Simulation summary

* Hg₃S₂Se in C2, ε_biax = +2% in the (001) plane: PBE+D3 calculated minimum direct band gap 1.030 eV
* Mg₂SnSiN₄ in I4̄, +1.5% axial strain in the [100] direction: DFT (LDA) atomic volume 12.0 Å3/atom
* hexagonal diamond Si in P6₃/mmc, +1.6% axial strain in the [0001] direction: rSCAN atomic volume 20.4 Å3/atom [observed: unstrained Si (Fd-3m): volume = 20.02 Å³/atom (diffraction)]
* MgHg₂S₃ in Pmn2₁: DFT-PBEsol atomic volume 24.4 Å3/atom
* Al₃P₂As in P3m1, -1% axial strain in the [0001] direction: DFT-PBE ΔE vs. the undeformed cell 0.952 meV per atom, σ_uniaxial (tensile > 0) -1.384 GPa
* Nb₂O₅ in I4/mmm: DFT-PBEsol atomic volume 18.8 Å3/atom [observed: Nb2O5 (C2/c): volume = 11.91 Å³/atom (diffraction)]
* ZrSe₂ in Fm3̄m: DFT (LDA) (remark: doubtful) DOS within ~0.2 eV of EF 0.500 states/eV per atom
* W₂Mn₃Si in P6₃/mmc, non-spin-polarized: DFT-PBEsol calculated band gap 0.00 eV
* NbZrSi₂O₈ in P4̄m2: DFT-PBEsol calculated band gap 0.00 eV
* NbMoN₂ in P3m1, +2.25% shear deformation between [11̄00] and [0001]: DFT-r2SCAN calculated band gap 0.00 eV
* InB₃As₄ in R3m, under 3 GPa: GFN1-xTB (tight binding) atomic volume 14.9 Å3/atom
* Ba₂CaWS₆ in I4/m, ε_biax = +2% in the (100) plane: DFT-PBE calculated band gap 0.19 eV
* Pb₃ZrTi₂O₉ in P4mm: DFT-PBEsol calculated band gap 1.82 eV
* RuIr in P6̄m2: DFT-PBEsol lowest optical phonon frequency at Γ (imaginary shown as negative) 170.0 cm-1
* TiSn₂S₃Se₃ in P3m1, biaxially strained by -2.4% in the (0001) plane, cell otherwise fixed: DFT-r2SCAN DOS within ~0.2 eV of EF 0.075 states/eV per atom
* HfTiSiGe in Pm, biaxially strained by -3% in the (001) plane, cell otherwise fixed: DFT-PBEsol average nearest-neighbour interatomic distance 2.481 Å, minimum first-shell distance around Hf 2.550 Å, largest Hf–ligand distance in the first coordination shell 2.817 Å